DFT results

crystal & symmetry & system & functional & remark & result & measured \\
\hline
TiRhSi & Pnma & - & r2SCAN & - & electrical resistivity at 300 K 115.1 uOhm cm & - \\
Mg3Te2Se & Cmc21 & - & r2SCAN+rVV10 & - & volume per atom 30.7 Å3/atom & - \\
dimorphite (tetraarsenic trisulfide) & Pnma, no. 62 & - & r2SCAN+rVV10 & - & heat of formation -0.12 eV per atom & - \\
In$_5$Ir & Pmma, no. 51 & - & r2SCAN & - & G-modulus 27 GPa; modulus of elasticity in tension 73 GPa & - \\
Mn2TiO4 & P4322 & temperature: 300, mass of: Ti, mass: 200.0 & Boltzmann equation in r2SCAN+U, with Ti's mass set to 200 & without scattering by spins & directionally averaged κ$_L$ at 300 K from the r2SCAN+U phonon BTE with one element's mass altered 5.63 W/m·K; κ$_L$ along the highest-κ$_L$ direction with one element's mass modified (BTE, r²SCAN+U, 300 K) 5.98 W/m·K; lattice thermal conductivity along the least conductive direction at 300 K (BTE, r2SCAN+U, atomic mass of one element modified) 5.46 W/m·K; lattice thermal conductivity anisotropy ratio κ$_{max}$/κ$_{min}$ at 300 K (BTE, r2SCAN+U, one element's mass changed) 1.10; average isotopically pure lattice thermal conductivity at 300 K (BTE, r2SCAN+U, atomic mass of one element modified) 5.68 W/m·K; κ$_L$ along a at 300 K (r2SCAN+U BTE, one element's mass changed) 5.46 W/m·K & - \\
CaCoLa$_2$O$_6$ & P2$_1$/c, no. 14 & temperature: 300 & Boltzmann equation in PET-OMat, on a structure that the potential relaxed and DFT didn't & without scattering by spins & MLIP-BTE κ$_l$ ∥ b at 300 K 2.51 W/m·K; MLIP-based BTE lattice thermal conductivity along c at 300 K 2.53 W/m·K & - \\
Ba$_8$Bi$_{10}$O$_{27}$ & R-3, no. 148 & - & Meep, on r2SCAN & - & wire-grid polarizer extinction ratio at 248 nm 16.2 dB; pass-axis transmittance of the wire grid at 248 nm 54 % & - \\
AlCOSc & P6$_3$mc, no. 186 & - & r2SCAN, at 300 K with vibrations & - & mean atomic volume at T = 300 K (r²SCAN, lattice vibrations included) 11.72 Å3/atom & AlCOSc (R-3m): volume 11.55 Å³/atom (293 K, diffraction) \\
N$_2$O$_3$Ti$_3$ & Cmcm, no. 63 & - & r2SCAN & - & K$_0$ 198 GPa & - \\
wurtz-stannite AgCd$_2$GaS$_4$ & - & - & HSE06 & - & theoretical minimum vertical gap between the valence and conduction bands 2.22 eV & optical gap 2.15 eV (orthorhombic, 300 K) \\
ThSi2-type YSi2 & I41/amd & - & r2SCAN+rVV10 & - & heat of formation -0.59 eV per atom & - \\
Ag$_2$BaS$_4$Sn & I222, no. 23 & - & HSE06 & - & theoretical minimum vertical gap between the valence and conduction bands 1.94 eV; theoretical band-gap energy (incl. SOC) 1.38 eV & band gap 1.88 eV (orthorhombic, single crystal) \\